According to r2SCAN meta-GGA, B2 MgSc in Pm-3m, cubic has an electron-phonon coupling constant λ of 0.316 and an electrons' mean free path at 300 K of 5.409 nm.

According to DFT (PBEsol), AlB2-type TaB2 in P6/mmm (-3.6% uniaxial strain along [11-20], other dimensions held) has an electron-phonon coupling constant λ of 0.782 and an electrons' mean free path at 300 K of 7.468 nm.

According to r2SCAN meta-GGA, bcc elemental barium has an electron-phonon coupling constant λ of 0.220 and an electrons' mean free path at 300 K of 14.08 nm.

According to DFT (PBEsol), rock-salt scandium monophosphide in Fm-3m, cubic has an electron-phonon coupling constant λ of 0.118 and an electrons' mean free path at 300 K of 30.56 nm.

According to DFT (PBEsol), YRh2 in Fd-3m has an electron-phonon coupling constant λ of 0.266 and an electrons' mean free path at 300 K of 6.688 nm.

At the DFT (PBEsol) level, cubic zirconium(IV) carbide shows an electron-phonon coupling constant λ of 0.172 and an electrons' mean free path at 300 K of 22.18 nm.

According to r2SCAN meta-GGA, kotulskite (palladium monotelluride) in P63/mmc, hexagonal (at a pressure of 3 GPa) (remark: doubtful) has an electron-phonon coupling constant λ of 0.705. Measurements on PdTe (P63/mmc) at ambient pressure find an electron–phonon coupling constant of 0.7 (polycrystal, by McMillan's formula, McMillan formula from Tc and a Debye temperature of 200 K).

According to r2SCAN meta-GGA, bcc elemental sodium (+3.38% [110]/[001] shear strain) has an electron-phonon coupling constant λ of 0.165 and an electrons' mean free path at 300 K of 47.07 nm. Experimentally, unstrained Na (Im-3m) has an electron–phonon coupling constant of 0.16 (recommended thermodynamic lambda).

According to DFT (PBEsol), B32 lithium aluminide (at a pressure of 20 GPa) (remark: doubtful) has an electron-phonon coupling constant λ of 0.222.

At the DFT (PBEsol) level, fluorite-type PtGa2 shows an electron-phonon coupling constant λ of 0.659 and an electrons' mean free path at 300 K of 7.751 nm.

At the DFT (PBEsol) level, face-centered cubic hafnium metal shows an electron-phonon coupling constant λ of 1.098 and an electrons' mean free path at 300 K of 2.363 nm. In experiments on Hf (P63/mmc), the electron–phonon coupling constant is 0.34 (by McMillan's formula).

At the r2SCAN meta-GGA level, rock-salt yttrium monosulphide shows an electron-phonon coupling constant λ of 0.749 and an electrons' mean free path at 300 K of 4.045 nm.

According to r2SCAN meta-GGA, YMg in Pm-3m, cubic (with the lattice vectors of YZn) has an electron-phonon coupling constant λ of 0.542 and an electrons' mean free path at 300 K of 2.711 nm.

According to DFT (PBEsol), WC-type niobium(III) nitride in P-6m2, hexagonal (under uniaxial strain of -1% in the [11-20] direction) (remark: doubtful) has an electron-phonon coupling constant λ of 0.100 and an electrons' mean free path at 300 K of 22.20 nm. Experiment gives unstrained NbN (phase not stated) an electron–phonon coupling constant of 0.95 (femtosecond pump-probe reflectivity).

At the DFT (PBEsol) level, fcc calcium metal in Fm-3m, cubic (at a pressure of 1 GPa) shows an electron-phonon coupling constant λ of 0.165 and an electrons' mean free path at 300 K of 14.14 nm.

At the r2SCAN meta-GGA level, AlB2-type zirconium boride (under uniaxial strain of +0.8% in the [11-20] direction) shows an electron-phonon coupling constant λ of 0.128 and an electrons' mean free path at 300 K of 46.37 nm.

According to DFT (PBEsol), AlMoC2 in P-6m2, hexagonal (with the lattice vectors of AlNbC2) (remark: doubtful) has an electron-phonon coupling constant λ of 0.837.

At the DFT (PBEsol) level, AlB2-type vanadium diboride in P6/mmm, hexagonal (+6.75% [0001]/[11-20] shear strain) shows an electron-phonon coupling constant λ of 0.331 and an electrons' mean free path at 300 K of 9.027 nm.

According to r2SCAN meta-GGA, NaTl-type LiZn has an electron-phonon coupling constant λ of 0.429 and an electrons' mean free path at 300 K of 12.19 nm.

According to r2SCAN meta-GGA, rock-salt lutetium monosulfide in Fm-3m, cubic has an electron-phonon coupling constant λ of 0.898 and an electrons' mean free path at 300 K of 3.519 nm.

According to DFT (PBEsol), δ-AuSn in P63/mmc, hexagonal (-1.6% (11-20) biaxial strain) has an electron-phonon coupling constant λ of 0.509 and an electrons' mean free path at 300 K of 10.11 nm.

According to DFT (PBEsol), rock-salt HfN in Fm-3m (+1.2% biaxial strain in the (110) plane) has an electron-phonon coupling constant λ of 0.751 and an electrons' mean free path at 300 K of 5.670 nm.

At the DFT (PBEsol) level, SrAl2 in Fd-3m, cubic (with the lattice vectors of SrRh2) shows an electron-phonon coupling constant λ of 0.322 and an electrons' mean free path at 300 K of 10.35 nm.

According to DFT (PBEsol), cubic Laves phase LaPt2 has an electron-phonon coupling constant λ of 0.202 and an electrons' mean free path at 300 K of 9.590 nm.